{"compound": "LiBaFeSe3", "space_group": "C2/m", "method": "r²SCAN+rVV10", "magnetic moment [μB/atom]": 0.00}
{"compound": "Th6Bi2Sb", "space_group": "I4/mmm", "method": "r²SCAN+rVV10", "magnetic moment [μB/atom]": 0.00}
{"compound": "LaPt4Cd", "space_group": "P63mc", "method": "DFT-r2SCAN", "magnetic moment [μB/atom]": 0.00}
{"compound": "Ag2PbCdS4", "space_group": "Pc", "method": "r²SCAN+rVV10", "magnetic moment [μB/atom]": 0.00}
{"compound": "TiFeCoSi", "space_group": "F-43m", "method": "DFT-r2SCAN", "magnetic moment [μB/atom]": 0.00, "expt.": "saturation moment per atom 0.3108 μB (magnetometry)"}
{"compound": "calcite-type gallium borate", "space_group": "R-3c", "method": "DFT-PBE", "magnetic moment [μB/atom]": 0.00}
{"compound": "Mo2IrB2", "space_group": "P4/mbm", "method": "DFT-PBE", "magnetic moment [μB/atom]": 0.00}
{"compound": "Th6AuGe2", "space_group": "I4/mcm", "method": "DFT-r2SCAN", "magnetic moment [μB/atom]": 0.00}
{"compound": "ThMn2BiN", "space_group": "Cmcm", "method": "r²SCAN+rVV10", "magnetic moment [μB/atom]": 0.00}
{"compound": "CsLa2CuSe4", "space_group": "Cmcm", "method": "DFT-PBE", "magnetic moment [μB/atom]": 0.00}
{"compound": "rosiaite-type strontium metaantimonate", "method": "DFT-r2SCAN", "magnetic moment [μB/atom]": 0.00}
{"compound": "BiCdSe2Br", "space_group": "Pnma", "method": "DFT-PBE", "magnetic moment [μB/atom]": 0.00}